Calculated properties

crystal  symmetry  system  observed  method  remark  result
BaMg₂P₂  P3̄m1  -  -  phonons at Γ and the response to a field (r²SCAN+rVV10)  -  relative permittivity εr (static, AMSET input) 14.0; effective energy of the polar optical phonons 34 meV
Rb₂KFeF₆  Fm3̄m  -  volume = 17.44 Å³/atom (293 K, diffraction)  r²SCAN+U  -  volume 17.5 Å^3/atom
CuBC₄N₄  P4̄3m  -  -  r²SCAN  -  ε_elec from r2SCAN 3.14
Mo₂SiO₈  P2/c  (111)-oriented surface  -  r²SCAN  -  surface energy 0.30 J/m^2
2H-GaAs  -  -  -  DD-RSH-CAM with spin-orbit coupling  -  calculated smallest vertical gap relative to the band gap Eg, both from DD-RSH-CAM 0.00 eV
LiZnInF₆  P321  -  -  r²SCAN  -  lattice contribution to the thermal conductivity along a at 300 K (Boltzmann transport, r2SCAN functional) 1.70 W m-1 K-1; b-axis κl at T = 300 K obtained by solving the BTE with the r²SCAN functional 1.70 W m-1 K-1; c-axis phonon thermal conductivity κph at T = 300 K (Boltzmann transport equation, r²SCAN meta-GGA) 1.93 W m-1 K-1; Λ50 at 300 K (phonon BTE, r2SCAN) 14.1 nm; Tr(κL)/3 of the isotopically pure material at 300 K (BTE, r2SCAN functional) 1.78 W m-1 K-1; four-phonon (4ph) share of scattering among the phonons responsible for heat transport at 300 K from the Peierls–Boltzmann equation in r2SCAN 11.0 %
Sr2Sn3O8  C2/m  (100) surface  -  r²SCAN  -  surface energy 0.83 J/m^2
Ti7Ni6  R-3m  -  -  r²SCAN  -  mass per unit volume 6.50 g/cm³; E_hull (compound itself excluded from the hull) 23 meV per atom; crystal binding energy relative to isolated atoms 5.02 eV atom⁻¹; electronic density of states at the Fermi level N(EF) 1.02 per eV per atom
ferropseudobrookite (FeTi₂O₅)  -  temperature: 166  -  r²SCAN+U  without scattering by spins  maximum directional κL at 166 K from the r2SCAN+U phonon Boltzmann transport equation 16.52 W m-1 K-1; κl,avg (166 K, isotopically pure, BTE, r²SCAN+U) 16.16 W m-1 K-1; BTE-calculated LTC along the a axis at 166 K using r2SCAN+U 16.52 W m-1 K-1; b-axis lattice thermal conductivity κl at T = 166 K from Boltzmann transport theory at the r²SCAN+U level 15.95 W m-1 K-1; r²SCAN+U Boltzmann transport lattice thermal conductivity κ_lat along [001] at 166 K 15.72 W m-1 K-1
CsSH  I4/m  -  -  Boltzmann equation in r²SCAN  -  mean fractional phonon linewidth at T = 300 K from r²SCAN Boltzmann transport calculations 25.71 %
hcp Zr  -  -  -  Meep, on r²SCAN  -  image contrast of the mask's dense lines 92.6 %; best focus (BF) difference between two pitches on the photomask 16.5 nm
Mg₄Sb₂O₉  P3̄c1  -  -  HSE  -  calculated band gap 4.82 eV